Simulation summary

Q: What does GGA-PBE give for indium gallium aluminum nitride (InGa4AlN6) in Cm?
A: The calculated bandgap is 1.50 eV.

Task: estimate the r2SCAN meta-GGA result for MoSnS3Se in Pm.
Answer: calculated bandgap 0.00 eV

Q: What does GGA-PBEsol give for VW2N3 in Amm2 (+4.5% shear strain between [010] and [100])?
A: The calculated bandgap is 0.00 eV.

Q: What does GGA-PBE give for TiMo5 in P4/mmm?
A: The calculated bandgap is 0.00 eV.

Q: What does r2SCAN meta-GGA give for hematite (Fe2O3) (remark: doubtful: the run may have ended in a false, metastable or unconverged electronic or spin state)?
A: The calculated bandgap is 1.17 eV.
In experiments on it, the band gap is 2.2 eV (hematite).

Task: estimate the GGA-PBE result for CuGaSeTe in Cc (+2% biaxial strain in the (100) plane, other dimensions held) (remark: doubtful: the gap is so narrow that the bands may be crossed or inverted).
Answer: calculated bandgap 0.05 eV
Experiment gives CuGaSeTe (I-42d) a band gap of 1.4 eV (film, optical transmittance and reflectance).

Task: estimate the HSE06@PBE result for CaCO3 in Pnma (on the lattice of PbCO3).
Answer: calculated bandgap 6.14 eV

Task: estimate the GGA-PBEsol result for BaSbCl in Cc (uniaxially strained by +1.5% along [010]) (remark: doubtful: the gap is so narrow that the bands may be crossed or inverted).
Answer: calculated bandgap 0.11 eV

Q: What does DFT-LDA give for tantalum tungsten molybdenum selenide (TaWMo2Se8) in Pmm2 ((010) in-plane biaxial strain of +2.25%)?
A: The calculated bandgap is 0.00 eV.

Task: estimate the HSE06@PBE result for Ba2LaNbO6 in C2/m (-1.2% biaxial strain in the (001) plane).
Answer: calculated bandgap 4.99 eV

Q: What does GGA-PBEsol give for sodium tantalum sulfide (Na3TaS4) in P-43m?
A: The calculated bandgap is 3.24 eV.

Q: What does GGA-PBEsol give for manganese iron nitride (Mn2Fe2N) in Pmma (remark: doubtful)?
A: The calculated bandgap is 0.00 eV.

Q: What does WC give for ZrTi3Si3Ge in Pm ((001) in-plane biaxial strain of -2.25%)?
A: The calculated bandgap is 0.00 eV.

Task: estimate the TPSS result for HfTiN2F2 in P-4m2.
Answer: calculated bandgap 2.28 eV

Q: What does GW (G0W0@PBE) give for O1-NiO2 in P-3m1?
A: The calculated bandgap is 1.52 eV.

Task: estimate the GGA-PBEsol result for lithium indium tantalum nitride (LiInTa2N4) in I-4m2 (with the lattice vectors of LiBiTa2N4).
Answer: calculated bandgap 0.00 eV

Task: estimate the GGA-PBEsol result for B2AsSb in P-4m2.
Answer: calculated bandgap 0.73 eV

Task: estimate the rev-vdW-DF2 result for lanthanum scandium aluminum oxide (LaScAl2O6) in P4/mmm.
Answer: calculated bandgap 1.89 eV

Q: What does GGA-PBE give for PtNi3Si4 in Pm (-1.5% biaxial strain in the (100) plane)?
A: The calculated bandgap is 0.00 eV.

Task: estimate the HSE06 hybrid DFT result for RbPbI2Br in Pmmm (external pressure of 2 GPa).
Answer: calculated bandgap 2.06 eV

Task: estimate the DFT-LDA result for platinum palladium silicide (PtPdSi2) in Pmn21 (+1.6% (001) biaxial strain, out-of-plane dimension fixed).
Answer: calculated bandgap 0.00 eV

Q: What does HSE06@PBE give for an ultrathin sheet of ordered In0.75Ga0.25Se (under an in-plane biaxial strain of +2%)?
A: The calculated bandgap is 2.01 eV.

Task: estimate the GGA-PBE result for SrGa2 in P6/mmm (+1.6% uniaxial strain along [1-100], other dimensions held).
Answer: calculated bandgap 0.00 eV

Task: estimate the r2SCAN meta-GGA result for zincblende AlP ((001) in-plane biaxial strain of +1%).
Answer: calculated bandgap 1.81 eV
As measured, unstrained AlP (F-43m) has a band gap of 2.45 eV (300 K).

Task: estimate the r2SCAN meta-GGA result for AuCu3-type ScPd3 (with the lattice vectors of LuPd3).
Answer: calculated bandgap 0.00 eV

Task: estimate the HSE06@PBE result for M'-YTaO4 in P2/c (+2.4% (010) biaxial strain, out-of-plane dimension fixed).
Answer: calculated bandgap 5.91 eV
When YTaO4 (P2/c) is measured, the optical gap is 5.1 eV (at an unstated temperature, from absorption and luminescence, on a powder).

Q: What does GGA-PBE give for zincblende GaN in F-43m (+2.4% (001) biaxial strain, out-of-plane dimension fixed)?
A: The calculated bandgap is 1.40 eV.
In experiments on unstrained GaN (zincblende, F-43m), the band gap is 3.3 eV (0 K, direct).

Q: What does GGA-PBEsol give for ordered Mg0.5Zn0.5O in P3m1?
A: The calculated bandgap is 1.50 eV.
As measured, Mg0.5Zn0.5O (alloy, P63mc) has a band gap of 4.5 eV (film).

Q: What does r2SCAN0 give for scandium tantalum oxide (ScTaO4) in C2/c?
A: The calculated bandgap is 6.50 eV.

Q: What does rSCAN give for fluorite-type CoSi2 in Fm-3m (at 4 GPa)?
A: The calculated bandgap is 0.00 eV.

Q: What does HSE06@PBE give for an ultrathin sheet of ordered InSe0.5S0.5 (+4.8% uniaxial strain along the shortest lattice vector, other dimensions fixed)?
A: The calculated bandgap is 1.80 eV.

Q: What does HSE06 hybrid DFT give for CdZn3S4 in Pm?
A: The calculated bandgap is 3.04 eV.
When Cd0.25Zn0.75S (alloy, P63mc) is measured, the band gap is 3.2 eV (film, optical absorption).